Computed values

## CsAlTe<sub>2</sub> (space group #15)
r²SCAN+rVV10 results
volume per atom: 40.2 Å³/atom

## Sr5Bi2Te2 (space group R3)
r²SCANh results
volume per atom: 37.5 Å³/atom

## SnGeO<sub>3</sub> (space group #148)
DFT-r2SCAN results
volume per atom: 16.1 Å³/atom

## Cu<sub>3</sub>In<sub>3</sub>Al<sub>2</sub>As<sub>2</sub>Se<sub>6</sub> (space group #217)
r²SCAN+rVV10 results
volume per atom: 23.7 Å³/atom

## antimony(III) sulfide (Sb<sub>2</sub>S<sub>3</sub>) (space group #166)
r²SCAN+rVV10 results
volume per atom: 24.4 Å³/atom
lab value: Sb2S3 (Pnma): volume = 24.25 Å³/atom (173 K, diffraction)

## GaTiO<sub>3</sub> (space group #12)
DFT-r2SCAN results
volume per atom: 11.1 Å³/atom

## La2Ru (space group I4/mmm)
r²SCAN+rVV10 results
volume per atom: 29.1 Å³/atom

## Ti2TaMo2Ru2 (space group Pnma)
DFT-r2SCAN results
volume per atom: 15.3 Å³/atom